First-principles data

Zr2V2CuAg3Ga8 (space group Fmm2) / GGA-PBEsol / heat of formation: -0.16 eV/atom
BaLaZnNbO6 (space group P1, triclinic), neutral missing O atom (VO) (site 5 of 6), 40-atom supercell, elemental reference states / GGA-PBEsol / E_f: 5.23 eV
SnHgS2 (space group P3m1, trigonal), substitutional Bi on the S site (BiS) (site 1 of 2), 1-in-18 replacement / r²SCAN (remark: doubtful) / substitution energy E_sub: 2.15 eV
Al5P2As3 (space group C2), Se substituting for As (site 1 of 2), 5.56% Se / HSE / calculated gap between the highest occupied and lowest unoccupied levels: 0.000 eV
Mg2Ag5Cu (space group Pbam, orthorhombic), substitutional Zn on the Mg site (ZnMg), 1-in-8 replacement / r2SCAN+SOC (remark: doubtful: it includes the strain energy of another functional's geometry) / substitution energy E_sub: 0.42 eV
K2HfHF5 (space group Amm2) / GGA-PBEsol (remark: doubtful: two programs disagree under PBEsol) / speed of sound (shear waves, polycrystal): 2.233 km s⁻¹
LaAg2Sn (space group P63/mmc, hexagonal), (11-20)-oriented surface, thickness t = 11.9 Å / optB88-vdW (remark: doubtful: it includes the strain energy of another functional's geometry) / γ_surf: 0.92 J/m^2
NiGe (space group P6/mmm, hexagonal) / GGA-PBEsol / average volume per atom: 13.8 Å³/atom [observed: NiGe (Pnma): volume = 13.40 Å³/atom (diffraction)]
HfS2 (space group R-3m, rhombohedral) / r2SCAN+rVV10 / average volume per atom: 22.5 Å³/atom
delafossite ScCuO2 (space group R-3m, rhombohedral), substitutional Fe on the Cu site (FeCu), 1-in-7 replacement / vdW-DF / net μ_spin per cell: 3 μ_B / maximum spin magnetic moment on a single atom: 2.878 μ_B
rhombohedral KNbO3 (space group R3m), Cd substituting for Nb, 1 in 7 / HSE (remark: doubtful: it includes the strain energy of another functional's geometry) / substitution energy E_sub: 12.59 eV
Ti3GeN2 (space group P63/mmc, hexagonal) / HSE / electronic density of states near the Fermi level (within about 0.4 eV): 0.339 states/eV per atom
HfSn2S6 (space group C2/m) / r²SCAN / electron effective mass m*: 0.77 m0
NaLuSe2 (space group R-3m, rhombohedral), (10-10)-oriented surface, thickness t = 10.4 Å / r²SCAN / electron affinity (EA): 4.23 eV
V3W (space group Cmcm, orthorhombic), (001)-oriented surface, thickness t = 8.5 Å / r²SCAN (remark: doubtful) / electronic density of states near the Fermi level (within about 0.2 eV): 1.290 states/eV per atom
MgFeRhPt (space group F-43m), (110) surface, 6.4 Å film / r²SCAN / magnetization M: 1.07 μ_B/atom